hexagonal FePb (No. 191), ferromagnetic alignment / optPBE-vdW / average volume per atom: 20.6 A^3/atom
monoclinic Hf2ZrTiSi4 (No. 6) / PET-OMAD-S (machine-learned potential) / average volume per atom: 16.4 A^3/atom
tetragonal ZrWGe (No. 139) / r2SCAN meta-GGA / average volume per atom: 17.8 A^3/atom
orthorhombic Y4PtGa3 (No. 44) / HSE06 hybrid DFT / average volume per atom: 23.6 A^3/atom
monoclinic AgCNS (No. 15), -1.5% strain applied along the [100] axis / DFT (PBEsol) (remark: doubtful: it relaxed to a cell whose proportions differ from the given one's by over 8%) / average volume per atom: 17.2 A^3/atom [measured: unstrained AgCNS (C2/c): volume 18.00 Å³/atom (293 K, diffraction)]
FeB-type ZrGe, -1.5% (001) biaxial strain / CHGNet 0.3.0 (machine-learned potential) / average volume per atom: 18.8 A^3/atom
Cd3BN3 (P4/mmm) / r2SCAN meta-GGA / average volume per atom: 13.6 A^3/atom
orthorhombic BaCu3O4 (No. 65), +1.5% strain applied along the [001] axis / r2SCAN meta-GGA / average volume per atom: 15.1 A^3/atom [measured: unstrained BaCu3O4 (Cmmm): volume 14.97 Å³/atom (diffraction)]
monoclinic InNbP2O8 (No. 12), 9 GPa / PET-OMAD-S (machine-learned potential) / average volume per atom: 12.0 A^3/atom
hexagonal CaAuAs (No. 186) / vdW-DF2 / average volume per atom: 24.8 A^3/atom
monoclinic BaCaZnSe3 (No. 11) / r2SCAN meta-GGA / average volume per atom: 27.7 A^3/atom
LaPtAu2 (C2/c), +0.8% uniaxial strain along [100] / MACE-MPA-0 (machine-learned potential) / average volume per atom: 22.2 A^3/atom
rhombohedral CaTlInPbBr6 (No. 146) / DFT (PBEsol) / average volume per atom: 35.5 A^3/atom
Pt4NiCu3 (P4/mmm), +1.5% uniaxial strain along [100] / PET-OMat-S (machine-learned potential) / average volume per atom: 13.7 A^3/atom
hexagonal GeSe (No. 194), -1.2% (10-10) biaxial strain / HISS / average volume per atom: 22.2 A^3/atom [measured: unstrained GeSe (Pnma): volume 22.91 Å³/atom (diffraction)]
triclinic C23H11F5O2S2 (No. 2), 1 GPa / PET-OMat-S+D3(BJ) (machine-learned potential) / average volume per atom: 10.0 A^3/atom [measured: C23H11F5O2S2 (P-1) at ambient pressure: volume 11.21 Å³/atom (293 K, diffraction)]
tetragonal Mo8Cr (No. 139), -2% (001) biaxial strain / r2SCAN meta-GGA / average volume per atom: 14.8 A^3/atom
tetragonal WNi2Ga (No. 123) / MS0 / average volume per atom: 12.3 A^3/atom
hexagonal Cu6ZnGa (No. 187) / DFT (PBEsol) / average volume per atom: 12.0 A^3/atom
tetragonal VFeCoGe (No. 99) / r2SCAN meta-GGA / average volume per atom: 12.0 A^3/atom
tetragonal Ti5RuFe4 (No. 123), +0.8% strain applied along the [110] axis / BEEF-vdW / average volume per atom: 13.3 A^3/atom
tetragonal Mg2Cd3S4Se (No. 119) / AM05 / average volume per atom: 25.1 A^3/atom
Na2ZrSeO6 (R-3) / MACE-MPA-0 (machine-learned potential) / average volume per atom: 11.6 A^3/atom
trigonal La2Ga2ZnCd (No. 164) / r2SCAN meta-GGA / average volume per atom: 24.6 A^3/atom
trigonal Ge8SiC7 (No. 156) / r²SCAN+rVV10 / average volume per atom: 13.6 A^3/atom
In3Ga4P6As (R3m) / r2SCAN meta-GGA / average volume per atom: 22.9 A^3/atom
orthorhombic Ta3Ru3Pd2 (No. 47), -2.25% (100) biaxial strain / PET-OMat-S (machine-learned potential) / average volume per atom: 15.3 A^3/atom
trigonal MoGe3S4Se4 (No. 156) / r²SCAN+rVV10 / average volume per atom: 20.9 A^3/atom
cubic KVN2 (No. 227) / DFT-LDA / average volume per atom: 16.6 A^3/atom
orthorhombic CoPtGeSi (No. 26) / DFT-LDA / average volume per atom: 13.4 A^3/atom
rhombohedral BiFeO3 (No. 161) / r2SCAN meta-GGA / average volume per atom: 12.4 A^3/atom [measured: volume 12.47 Å³/atom (295 K, diffraction)]
monoclinic C5FeO5 (No. 15) / r²SCAN+rVV10 / average volume per atom: 14.7 A^3/atom [measured: volume 16.01 Å³/atom (diffraction)]